DFT results

Fe$_{3}$TlTe$_{3}$ in P6$_{3}$/m, no. 176 / r²SCAN+rVV10 / maximum on-site magnetic moment: 2.61 μB / μ$_{0M}$: 0.52 T / absolute DOS spin polarization at E$_{F}$: 2 % / ferromagnetic stabilization energy relative to the lowest competing magnetic order: 10 meV per magnetic atom
alpha-K$_{2}$CO$_{3}$ in P6$_{3}$/mmc, no. 194 / HSE06 / V/N: 16.8 Å³/atom [experiment: K2CO3 (P21/c): volume 15.66 Å³/atom (diffraction)]
K2AgF4 in P21/c / r²SCAN (remark: the magnetic order is undecided) / total magnetic moment per atom: 0.14 Bohr magnetons per atom
CoFeLu in Imma, no. 74 / r²SCAN / maximum on-site magnetic moment: 2.66 μB / μ$_{0M}$: 0.82 T / absolute DOS spin polarization at E$_{F}$: 33 %